When Ag5SnPbO6 in P312 (-1.5% uniaxial strain along [11-20]) is calculated with MACE-MPA-0 (machine-learned potential), the cell volume per atom is 15 Å³/atom.
When LiCaAlP2 in Pmmm is calculated with DFT-PBE, the cell volume per atom is 24 Å³/atom.
When ordered ZnS₀.₆Se₀.₄ in No. 160 ([11̄00] axis strained uniaxially by +1%) is calculated with PET-MAD-S 1.6 (machine-learned potential), the cell volume per atom is 21 Å³/atom.
We ran DFT-PBEsol on Co₃Ti₃Ge₂Si in No. 174 (-0.75% (101̄0) biaxial strain) and found that its cell volume per atom is 13 Å³/atom.
We ran DFT-PBE on HfZrO4 in Cmmm (-1.5% biaxial strain in the (001) plane) and found that its cell volume per atom is 13 Å³/atom.
We ran SevenNet-l3i5 (machine-learned potential) on ScLaCaO₄ in No. 107 and found that its cell volume per atom is 15 Å³/atom.
When RhPtAl2 in C2/m is calculated with DFT-r2SCAN, the cell volume per atom is 14 Å³/atom.
When scandium thiophosphate (ScPS₄) in No. 82 is calculated with PET-OMAD-S (machine-learned potential), the cell volume per atom is 22 Å³/atom.
When hexagonal gallium mononitride (at p = 12 GPa) is calculated with GFN1-xTB (tight binding), the cell volume per atom is 12 Å³/atom. In experiments on GaN (P63mc) at ambient pressure, the volume is 11.52 Å³/atom (diffraction).
When NiTiGe in No. 62 (at p = 3 GPa) is calculated with DFT-PBE, the cell volume per atom is 14 Å³/atom.
We ran DFT-PBE on ordered Cd₀.₂Zn₀.₈Se in No. 119 (+2.4% (001) biaxial strain) and found that its cell volume per atom is 25 Å³/atom.
When Pt5Rh3 in I4/mmm (-0.5% biaxial strain in the (001) plane) is calculated with DFT-PBEsol, the cell volume per atom is 14 Å³/atom.
When niobium(IV) sulfide (NbS₂) in No. 164 is calculated with PBE+D3(BJ), the cell volume per atom is 18 Å³/atom.
We ran DFT-PBEsol on SnAg₂BaSe₄ in No. 23 ([001] axis strained uniaxially by -3%) and found that its cell volume per atom is 27 Å³/atom. Experimentally, unstrained SnAg2BaSe4 (I222) has a volume of 27.81 Å³/atom (298 K, diffraction).
We ran DFT-PBEsol on ordered Hf₀.₅Ti₀.₅O₂ in No. 119 and found that its cell volume per atom is 13 Å³/atom.
We ran DFT-PBEsol on shandite-type Pb₂Rh₃Se₂ and found that its cell volume per atom is 19 Å³/atom.
When NbHf₅N₆ in No. 164 (+0.5% (0001) biaxial strain) is calculated with DFT (LDA), the cell volume per atom is 11 Å³/atom.
When HfWS₂Se₂ in No. 6 is calculated with PBE+D3(BJ), the cell volume per atom is 20 Å³/atom.
We ran DFT-PBEsol on Ga₃P₂N in No. 9 ([100] axis strained uniaxially by +1%) and found that its cell volume per atom is 17 Å³/atom.
When ordered W₀.₈₇₅Mo₀.₁₂₅ in No. 115 ([001] axis strained uniaxially by +1.6%) is calculated with PET-OMAD-S (machine-learned potential), the cell volume per atom is 16 Å³/atom.
When barium zirconium trisilicate (BaZrSi₃O₉) in No. 188 (-3% (0001) biaxial strain) is calculated with DFT-PBE, the cell volume per atom is 14 Å³/atom.
We ran PBE+D3 on potassium hexabromoselenate(IV) (K₂SeBr₆) in No. 225 (at p = 3 GPa) and found that its cell volume per atom is 29 Å³/atom. As measured, K2SeBr6 (Fm-3m) at ambient pressure has a volume of 30.91 Å³/atom (diffraction).
When Pb₂SbVO₆ in No. 38 is calculated with PET-OMat-S (machine-learned potential), the cell volume per atom is 19 Å³/atom.
We ran DFT-PBE on elemental selenium (Se) in No. 221 (+2.4% (001) biaxial strain) and found that its cell volume per atom is 23 Å³/atom. When unstrained Se (P21/c) is measured, the volume is 29.81 Å³/atom (299 K, diffraction).
When BiScO₂Se in No. 107 is calculated with MACE-MPA-0+D3(BJ) (machine-learned potential), the cell volume per atom is 16 Å³/atom.
When CdSc2S4 in I-4 is calculated with DFT-PBE, the cell volume per atom is 28 Å³/atom.
When B2 NiAl in Pm-3m (-1.6% uniaxial strain along [001]) is calculated with DFT-PBE, the cell volume per atom is 12 Å³/atom. As measured, unstrained NiAl (Pm-3m) has a volume of 11.96 Å³/atom (diffraction).
When ZrHf₂S₆ in No. 164 (-2.25% (0001) biaxial strain) is calculated with PBE+D3(BJ), the cell volume per atom is 21 Å³/atom.
We ran DFT-PBE on ordered MgS₀.₅Se₀.₅ in No. 115 and found that its cell volume per atom is 25 Å³/atom.
When ordered PbGe₀.₅Si₀.₅O₄ in No. 47 is calculated with SevenNet-l3i5 (machine-learned potential), the cell volume per atom is 12 Å³/atom.
When Cu₃InO₂ in No. 166 (+1.2% (0001) biaxial strain) is calculated with DFT-r2SCAN, the cell volume per atom is 16 Å³/atom.
We ran SevenNet-0 (machine-learned potential) on ordered ZnS₀.₅Se₀.₅ in No. 156 and found that its cell volume per atom is 22 Å³/atom.